First-principles data

- Heusler ScPd2In in No. 225: r²SCAN free-carrier plasma energy without interband screening 5.90 eV, energy of the lowest plasmon mode 11.81 eV, plasmonic quality factor −ε_1/ε_2 at 633 nm 0.68, solar absorptivity of the opaque material 39 %, daylight transmittance of a 10 nm film 53 %, average interband ε₂ between 800 and 2500 nm 22
- tetragonal Y2TaPd9 in No. 123: r²SCAN free-carrier plasma energy without interband screening 3.24 eV, energy of the lowest plasmon mode 9.62 eV, solar absorptivity of the opaque material 46 %, daylight transmittance of a 10 nm film 14 %, spectral width of the hyperbolic regime 0.00 eV, average interband ε₂ between 800 and 2500 nm 10
- monoclinic Au3Ga2Bi2 in No. 12: r²SCAN ω_p 4.69 eV, v_F,rms 9.16 ×10⁵ m/s, electrical resistivity times electron MFP 21.6 ×10⁻¹⁶ Ω m², smallest principal plasma frequency 3.90 eV, maximum plasma energy ħω_p 5.67 eV, ρλ product along the best axis 15.5 ×10⁻¹⁶ Ω m²
- orthorhombic Ag2SF in No. 74: r²SCAN V_zz(S) 3.57 ×10²¹ V/m², asymmetry parameter of the electric field gradient at S 0.80, unsigned quadrupole coupling constant (QCC) of S 6.00 MHz, S NQR frequency ν_NQR (highest line) 3.30 MHz, V_zz(F) 5.69 ×10²¹ V/m², asymmetry parameter of the electric field gradient at F 0.09
- hexagonal Ni5Pt in No. 189: r²SCAN CIELAB lightness 86, CIELAB a* (+ red, − green) 1, yellowness (b*) 1, C* value in CIELAB color space 1
- tetragonal HfNbMnFe in No. 99: r²SCAN ⟨q_Bader⟩(Hf) 1.21 e, ⟨q_Bader⟩(Nb) 0.76 e, ⟨q_Bader⟩(Mn) -0.92 e, ⟨q_Bader⟩(Fe) -1.05 e
- tetragonal NiPd4Cu in No. 123: r2SCAN + SOC orbital moment per Ni atom (M ∥ c) 0.064 μ_B, μ_orb of Ni (spins ∥ a) 0.068 μ_B
- Ba2FeWO6 in R-3m: r2SCAN+U avg. spin mag. moment per Fe (own + induced) 4 μ_B
- CsCr2SnO8 in C2/m: r2SCAN+U on-site magnetic moment m_Cr 0.42 μ_B
- Ag2C2O5 in P1: r²SCAN atomic volume 12.2 Å^3/atom
- monoclinic CaY2Zr3N6 in No. 12: r²SCAN (remark: metallic, and in good metals electrons carry most of the heat) K/μ 1.35, longitudinal sound velocity 8.18 km s⁻¹, shear wave velocity 4.99 km s⁻¹, Debye velocity 5.51 km s⁻¹, characteristic Debye temperature Θ 695 K, minimum lattice thermal conductivity κ_min 1.8 W m-1 K-1
- rhombohedral Al2S3 (aluminum sulfide) in No. 167: HSE06 calculated minimum vertical gap between the valence and conduction bands 3.69 eV, calculated energy gap including spin-orbit interaction 3.37 eV; vs experiment: Al2S3 (P61): band gap = 4.1 eV; Al2S3 (wurtzite): band gap = 4.1 eV (298 K)
- tetragonal HfTiAs in No. 139: r²SCAN CIELAB lightness 76, CIELAB a* (+ red, − green) 2, yellowness (b*) 1, C* value in CIELAB color space 3
- monoclinic La4Mg3Co2 in No. 10: r²SCAN log-log slope of magnetic moment versus volume 1.34, B 35.3 GPa
- rhombohedral Mg6Sb5 in No. 167: HSE06 calculated band gap 0.00 eV
- rhombohedral BiCd2InO6 in No. 146: r²SCAN distance to the convex hull 0.0 meV/atom, atomisation energy per atom 3.71 eV per atom, mass density 7.86 g/cm^3, ΔH_f (incl. SOC) -1.279 eV per atom
- cubic YMg7 in No. 225: r²SCAN ε_2 at 0.5 eV excluding the intraband (Drude) term 95, ε_2 at 0.75 eV excluding the intraband (Drude) term 49, ε_2 at 1 eV excluding the intraband (Drude) term 31, ε_2 at 1.25 eV excluding the intraband (Drude) term 21, ε_2 at 1.5 eV excluding the intraband (Drude) term 18, ε_2 at 2 eV excluding the intraband (Drude) term 13
- cubic Zr6RuBr15 in No. 229: r2SCAN+rVV10 net magnetic moment μ 0.04 μB/atom
- Hf2Mn3Si in C2/m: r²SCAN heat of formation -0.40 eV per atom
- tetragonal Ag2SeO4 (silver selenate) in No. 121: r²SCAN V_zz(Ag) 13.2 ×10²¹ V/m², asymmetry parameter of the electric field gradient at Ag 0.00, V_zz(Se) 0.21 ×10²¹ V/m², asymmetry parameter of the electric field gradient at Se 0.00, V_zz(O) 16.9 ×10²¹ V/m², asymmetry parameter of the electric field gradient at O 0.35
- tetragonal Sc5Co2IrIn2 in No. 127: r²SCAN unsigned quadrupole coupling constant (QCC) of In 126 MHz, In NQR frequency ν_NQR (highest line) 20.7 MHz
- NASICON-type PbZr4(PO4)6: r²SCAN distance to the convex hull 0.0 meV/atom, atomisation energy per atom 6.15 eV per atom, mass density 3.65 g/cm^3, ΔH_f (incl. SOC) -2.882 eV per atom
- monoclinic C6H4Br2 in No. 14: r2SCAN+rVV10 2p-projected electron count per C site in the occupied bands 3.1, 1s-projected electron count per H site in the occupied bands 0.7, occupied H 1s band center relative to the valence band maximum -5.71 eV, 4p-projected electron count per Br site in the occupied bands 5.1, occupied Br 4p band center relative to the valence band maximum -2.26 eV
- tetragonal YPtAsO in No. 129: r²SCAN mass density 9.22 g/cm^3
- hexagonal LuFeO3 in No. 185: HSE06 calculated band gap 3.02 eV; vs experiment: LuFeO3 (P63cm): optical gap = 2.0 eV (give or take 0.1, taking the gap as direct, at an unstated temperature, by optical absorption, on a film)
- orthorhombic MgPd2P in No. 62: r²SCAN ε_2 at 3 eV excluding the intraband (Drude) term 10, ε_2 at 5 eV excluding the intraband (Drude) term 7.0
- Mg2Pt3Ge in P63/mmc: r²SCAN Pt-5d N(E_F) per eV per Pt atom 0.21, Ge-4s N(E_F) per eV per Ge atom 0.064, Ge-4p N(E_F) per eV per Ge atom 0.52
- triclinic C11H18N4O5SZn in No. 2: r2SCAN+rVV10 mass density 1.77 g/cm^3
- orthorhombic Y2Pa2Se7 in No. 44: r²SCAN mean atoms-in-molecules (AIM) basin volume for Y 15.2 Å3, mean atoms-in-molecules (AIM) basin volume for Pa 20.4 Å3, mean atoms-in-molecules (AIM) basin volume for Se 28.4 Å3
- orthorhombic YMg4Cu2 in No. 65: r²SCAN heat of formation -0.09 eV per atom
- tetragonal Ca2GeN2 in No. 135: r²SCAN CIELAB lightness 52, CIELAB a* (+ red, − green) 0.00, yellowness (b*) -5, C* value in CIELAB color space 5
- orthorhombic europium(III) fluoride: r²SCAN K/μ 2.30, longitudinal sound velocity 5.30 km s⁻¹, shear wave velocity 2.78 km s⁻¹, Debye velocity 3.11 km s⁻¹, characteristic Debye temperature Θ 397 K, minimum lattice thermal conductivity κ_min 1.1 W m-1 K-1; vs experiment: Debye temperature = 283 K (from temperature dependence of Mössbauer spectra, 10-295 K, 151Eu Mössbauer spectroscopy)